{"compound": "NbNi intermetallic", "space_group": "P4/nmm, no. 129", "method": "HISS", "cell volume per atom [Å³ per atom]": 14.1}
{"compound": "PbCd₃STe₃", "space_group": "P3m1, no. 156", "method": "PET-OMat-S+D3(BJ) (machine-learned potential)", "cell volume per atom [Å³ per atom]": 34.6}
{"compound": "ZnSr₂PAs", "space_group": "Cmc2₁, no. 36", "method": "PET-OMat-S+D3(BJ) (machine-learned potential)", "cell volume per atom [Å³ per atom]": 25.5}
{"compound": "CuAg₂SbTe₄", "space_group": "I-42m, no. 121", "system": "+2% uniaxial strain along [100]", "method": "DFT-LDA", "cell volume per atom [Å³ per atom]": 30.2}
{"compound": "Pt₂TiS₂Se₄", "space_group": "P3m1, no. 156", "system": "-0.5% biaxial strain in the (0001) plane", "method": "r2SCAN+D3(BJ)", "cell volume per atom [Å³ per atom]": 20.7}
{"compound": "KCl₂ (potassium chloride)", "space_group": "I4/mmm, no. 139", "method": "rev-vdW-DF2", "cell volume per atom [Å³ per atom]": 30.8}
{"compound": "orthorhombic NaBF₄", "system": "at 3 GPa", "method": "PET-OMat-S (machine-learned potential)", "cell volume per atom [Å³ per atom]": 11.4, "measured": "NaBF4 (Cmcm) at ambient pressure: volume 12.11 Å³/atom (diffraction)"}
{"compound": "Sc3Co2Pd", "space_group": "P4/mmm", "method": "HSE12", "cell volume per atom [Å³ per atom]": 17.0}